DFT results

We ran GGA-PBEsol on VMoC2 (space group R3m) (at the lattice parameters of TiMoC2) and found that its resistivity from phonons at 300 K (in the basal plane) is 31.92 μΩ cm, its resistivity from phonons at 300 K (along c) is 20.86 μΩ cm, its electron-phonon coupling constant λ is 0.505 and its electrons' mean free path at 300 K is 4.210 nm.

When Ca2ZnAl3 (space group R-3m) is calculated with r²SCAN, the resistivity from phonons at 300 K (in the basal plane) is 12.15 μΩ cm, the resistivity from phonons at 300 K (along c) is 15.54 μΩ cm, the electron-phonon coupling constant λ is 0.426 and the electrons' mean free path at 300 K is 8.674 nm.

When vanadium aluminium carbide (V2AlC) (space group R-3m) (at the lattice parameters of Ti2AlC) is calculated with r²SCAN, the resistivity from phonons at 300 K (in the basal plane) is 71.37 μΩ cm, the resistivity from phonons at 300 K (along c) is 56.55 μΩ cm, the electron-phonon coupling constant λ is 0.721 and the electrons' mean free path at 300 K is 2.126 nm. Measurements on unstrained V2AlC (P63/mmc) find a resistivity of 25 μΩ cm (300 K) and a resistivity of 26 μΩ cm (295 K).

We ran r²SCAN on Sr2NiGe (space group R3m) and found that its resistivity from phonons at 300 K (in the basal plane) is 39.02 μΩ cm, its resistivity from phonons at 300 K (along c) is 388.5 μΩ cm, its electron-phonon coupling constant λ is 0.533 and its electrons' mean free path at 300 K is 5.455 nm.

We ran GGA-PBEsol on SrScIn (space group P4/nmm) (remark: doubtful) and found that its resistivity from phonons at 300 K (in the basal plane) is 90.00 μΩ cm, its resistivity from phonons at 300 K (along c) is 84.64 μΩ cm, its electron-phonon coupling constant λ is 0.220 and its electrons' mean free path at 300 K is 8.379 nm.

We ran GGA-PBEsol on ReIr3 (space group P6_3/mmc) and found that its resistivity from phonons at 300 K (in the basal plane) is 19.42 μΩ cm, its resistivity from phonons at 300 K (along c) is 19.24 μΩ cm, its electron-phonon coupling constant λ is 0.640 and its electrons' mean free path at 300 K is 4.126 nm.

When ScZrInGa (space group P4mm) is calculated with r²SCAN, the resistivity from phonons at 300 K (in the basal plane) is 32.11 μΩ cm, the resistivity from phonons at 300 K (along c) is 84.94 μΩ cm, the electron-phonon coupling constant λ is 0.491 and the electrons' mean free path at 300 K is 4.589 nm.

We ran r²SCAN on PtAu2 (space group I4/mmm) and found that its resistivity from phonons at 300 K (in the basal plane) is 3.506 μΩ cm, its resistivity from phonons at 300 K (along c) is 3.634 μΩ cm, its electron-phonon coupling constant λ is 0.188 and its electrons' mean free path at 300 K is 27.92 nm.

We ran GGA-PBEsol on TaV5C3 (space group R3) (on the lattice of TaNb5C3) (remark: doubtful) and found that its resistivity from phonons at 300 K (in the basal plane) is 156.2 μΩ cm, its resistivity from phonons at 300 K (along c) is 178.9 μΩ cm, its electron-phonon coupling constant λ is 0.645 and its electrons' mean free path at 300 K is 1.589 nm.

When ScIn3 (space group I4/mmm) (at the lattice parameters of YIn3) is calculated with r²SCAN, the resistivity from phonons at 300 K (in the basal plane) is 22.17 μΩ cm, the resistivity from phonons at 300 K (along c) is 19.61 μΩ cm, the electron-phonon coupling constant λ is 0.579 and the electrons' mean free path at 300 K is 5.609 nm.

When CaAuSi3 (space group I4mm) (at the lattice parameters of CaCuSi3) is calculated with GGA-PBEsol, the resistivity from phonons at 300 K (in the basal plane) is 13.84 μΩ cm, the resistivity from phonons at 300 K (along c) is 45.83 μΩ cm, the electron-phonon coupling constant λ is 0.494 and the electrons' mean free path at 300 K is 9.020 nm.

When Hf2As3S (space group P4mm) is calculated with r²SCAN, the resistivity from phonons at 300 K (in the basal plane) is 13.06 μΩ cm, the resistivity from phonons at 300 K (along c) is 324.5 μΩ cm, the electron-phonon coupling constant λ is 0.373 and the electrons' mean free path at 300 K is 10.84 nm.

When Sc6Sn2C (space group P-3m1) (at the lattice parameters of Sc6Sn2O) is calculated with r²SCAN, the resistivity from phonons at 300 K (in the basal plane) is 60.67 μΩ cm, the resistivity from phonons at 300 K (along c) is 86.49 μΩ cm, the electron-phonon coupling constant λ is 0.423 and the electrons' mean free path at 300 K is 2.492 nm.

When LaTaNi2Ge2 (space group P-3m1) is calculated with r²SCAN, the resistivity from phonons at 300 K (in the basal plane) is 57.05 μΩ cm, the resistivity from phonons at 300 K (along c) is 120.8 μΩ cm, the electron-phonon coupling constant λ is 0.617 and the electrons' mean free path at 300 K is 2.500 nm.

We ran r²SCAN on TiAuZn2 (space group P4/mmm) and found that its resistivity from phonons at 300 K (in the basal plane) is 22.85 μΩ cm, its resistivity from phonons at 300 K (along c) is 48.49 μΩ cm, its electron-phonon coupling constant λ is 0.627 and its electrons' mean free path at 300 K is 3.494 nm.

When TaWMo2N4 (space group P-3m1) (under an applied pressure of 6 GPa) is calculated with GGA-PBEsol, the resistivity from phonons at 300 K (in the basal plane) is 9.968 μΩ cm, the resistivity from phonons at 300 K (along c) is 44.33 μΩ cm, the electron-phonon coupling constant λ is 0.594 and the electrons' mean free path at 300 K is 6.562 nm.

When WAl5 (space group R-3c) is calculated with GGA-PBEsol, the resistivity from phonons at 300 K (in the basal plane) is 18.01 μΩ cm, the resistivity from phonons at 300 K (along c) is 19.32 μΩ cm, the electron-phonon coupling constant λ is 0.274 and the electrons' mean free path at 300 K is 12.14 nm.

When PdCu5 (space group P-62m) (at the lattice parameters of PdZn5) is calculated with GGA-PBEsol, the resistivity from phonons at 300 K (in the basal plane) is 4.648 μΩ cm, the resistivity from phonons at 300 K (along c) is 5.555 μΩ cm, the electron-phonon coupling constant λ is 0.210 and the electrons' mean free path at 300 K is 18.34 nm.

We ran r²SCAN on TiVAlN (space group P-6m2) and found that its resistivity from phonons at 300 K (in the basal plane) is 33.96 μΩ cm, its resistivity from phonons at 300 K (along c) is 116.8 μΩ cm, its electron-phonon coupling constant λ is 0.595 and its electrons' mean free path at 300 K is 3.389 nm.

We ran r²SCAN on WNi3Ga2 (space group P4/mmm) and found that its resistivity from phonons at 300 K (in the basal plane) is 13.64 μΩ cm, its resistivity from phonons at 300 K (along c) is 18.51 μΩ cm, its electron-phonon coupling constant λ is 0.428 and its electrons' mean free path at 300 K is 7.178 nm.

When Mg3Pd4In2 (space group P-3m1) (at the lattice parameters of Mg3Pd4Al2) is calculated with GGA-PBEsol, the resistivity from phonons at 300 K (in the basal plane) is 7.032 μΩ cm, the resistivity from phonons at 300 K (along c) is 13.40 μΩ cm, the electron-phonon coupling constant λ is 0.345 and the electrons' mean free path at 300 K is 13.95 nm.

We ran r²SCAN on Ti3Mo3Au2 (space group R32) (remark: doubtful) and found that its resistivity from phonons at 300 K (in the basal plane) is 230.8 μΩ cm, its resistivity from phonons at 300 K (along c) is 204.9 μΩ cm, its electron-phonon coupling constant λ is 1.796 and its electrons' mean free path at 300 K is 0.946 nm.

When ordered Sr0.5Ca0.5 (space group R-3m) (at the lattice parameters of BaCa) is calculated with GGA-PBEsol, the resistivity from phonons at 300 K (in the basal plane) is 23.75 μΩ cm, the resistivity from phonons at 300 K (along c) is 21.29 μΩ cm, the electron-phonon coupling constant λ is 0.232 and the electrons' mean free path at 300 K is 12.04 nm.

We ran r²SCAN on Ru5Ni (space group P-6m2) (at the lattice parameters of Ru5Pt) and found that its resistivity from phonons at 300 K (in the basal plane) is 12.45 μΩ cm, its resistivity from phonons at 300 K (along c) is 18.62 μΩ cm, its electron-phonon coupling constant λ is 0.517 and its electrons' mean free path at 300 K is 4.724 nm.

When B4N3As (space group P3m1) (+2.4% equibiaxial strain in (0001), other strain components zero) is calculated with r²SCAN, the resistivity from phonons at 300 K (in the basal plane) is 60.77 μΩ cm, the resistivity from phonons at 300 K (along c) is 154.2 μΩ cm and the electrons' mean free path at 300 K is 6.380 nm.

When WCu (space group P4/mmm) (at the lattice parameters of WIr) is calculated with r²SCAN, the resistivity from phonons at 300 K (in the basal plane) is 17.43 μΩ cm, the resistivity from phonons at 300 K (along c) is 28.35 μΩ cm, the electron-phonon coupling constant λ is 0.803 and the electrons' mean free path at 300 K is 5.538 nm.

When WNbCSn (space group P-6m2) is calculated with r²SCAN, the resistivity from phonons at 300 K (in the basal plane) is 39.98 μΩ cm, the resistivity from phonons at 300 K (along c) is 74.78 μΩ cm, the electron-phonon coupling constant λ is 0.996 and the electrons' mean free path at 300 K is 2.520 nm.

When NiCo2SiGe (space group P-6m2) (at 3 GPa) is calculated with GGA-PBEsol, the resistivity from phonons at 300 K (in the basal plane) is 12.13 μΩ cm, the resistivity from phonons at 300 K (along c) is 22.60 μΩ cm, the electron-phonon coupling constant λ is 0.205 and the electrons' mean free path at 300 K is 8.097 nm.

When ordered Hf0.5Zr1.5SnN (space group P3m1) is calculated with r²SCAN, the resistivity from phonons at 300 K (in the basal plane) is 15.65 μΩ cm, the resistivity from phonons at 300 K (along c) is 52.67 μΩ cm, the electron-phonon coupling constant λ is 0.542 and the electrons' mean free path at 300 K is 6.317 nm.

When Hf4AuSnN2 (space group P-6m2) is calculated with r²SCAN, the resistivity from phonons at 300 K (in the basal plane) is 33.36 μΩ cm, the resistivity from phonons at 300 K (along c) is 275.7 μΩ cm, the electron-phonon coupling constant λ is 0.616 and the electrons' mean free path at 300 K is 5.121 nm.

When dititanium carbide (Ti2C) (space group P-3m1) is calculated with GGA-PBEsol, the resistivity from phonons at 300 K (in the basal plane) is 17.77 μΩ cm, the resistivity from phonons at 300 K (along c) is 38.32 μΩ cm, the electron-phonon coupling constant λ is 0.243 and the electrons' mean free path at 300 K is 7.243 nm.

When CuTiP2 (space group P4/nmm) (at the lattice parameters of CuZrP2) is calculated with GGA-PBEsol, the resistivity from phonons at 300 K (in the basal plane) is 30.76 μΩ cm, the resistivity from phonons at 300 K (along c) is 94.04 μΩ cm, the electron-phonon coupling constant λ is 0.479 and the electrons' mean free path at 300 K is 4.113 nm.